First-principles data

Formula  Symmetry  Case  Method  Result  lab value
Al9PbBi2Sb7Te  R3m  -  HSE06  calculated E_gap 1.09 eV  -
La-Al compound La3Al  Pm-3m  -  isotropic Eliashberg theory in PBEsol  superconducting transition temperature from isotropic Eliashberg theory 10.4 K  superconducting temperature 6.06 K (roughly, by heat capacity, on a single crystal)
IrTeSe  Pnma  -  r2SCAN+rVV10  formation enthalpy -0.36 eV per atom  -
L21 Mn2TiSi  -  -  r2SCAN  site magnetic moment (max.) 1.33 μ_B; saturation magnetisation μ_0M_s 0.49 T; magnitude of the spin polarization at the Fermi level 100 %  -
Hf4Si3AsTe4  P21/m  -  r2SCAN  B0 40 GPa  -
barium copper molybdenum oxide Ba2CuMoO6  I4/mmm  -  r2SCAN+U  B0 130 GPa  -
BaPt3  R-3m  -  r2SCAN  calculated density 12.18 g/cm^3; energy relative to competing phases -1 meV atom⁻¹; crystal binding energy relative to isolated atoms 5.47 eV per atom; DOS at EF 0.53 per eV per atom  -
lead titanium oxide PbTi3O7  I-4m2  (114) face  r2SCAN  surface energy 0.78 J m-2  -
RbSi3As3  Pmn21  -  DD-r2SCANH with spin-orbit coupling  calculated E_gap 1.64 eV  -
Mg2Ge3O8  C2/m  -  r2SCAN  net magnetic moment μ 0.00 μB per atom  -
ZnInTeI  R3m  -  r2SCAN+rVV10  formation enthalpy -0.42 eV per atom  -
MgAs2Cl2  P-3m1  (10-13) face  r2SCAN+rVV10  surface energy 0.57 J m-2  -
calcium copper oxide Ca2Cu3O5  Cmmm  -  Boltzmann equation in r2SCAN+U  off-diagonal share of the phonon thermal conductivity at 300 K in an r2SCAN+U BTE calculation 11.79 %; average phonon linewidth-to-frequency ratio at 300 K from the Boltzmann transport equation with r2SCAN+U 3.60 %  -
yttrium carbide Y4C3  I-43d  -  r2SCAN  formation enthalpy -0.39 eV per atom  -
LuCuTe2  P3m1  temperature: 900, bands: hse06, carriers: electrons, doping: 19  strained cells' stresses (r2SCAN)  longitudinal (P-wave) modulus fed into AMSET 92 GPa  -
Zr(TeO3)2  P21/c  -  r2SCAN+rVV10  formation enthalpy -1.98 eV per atom  -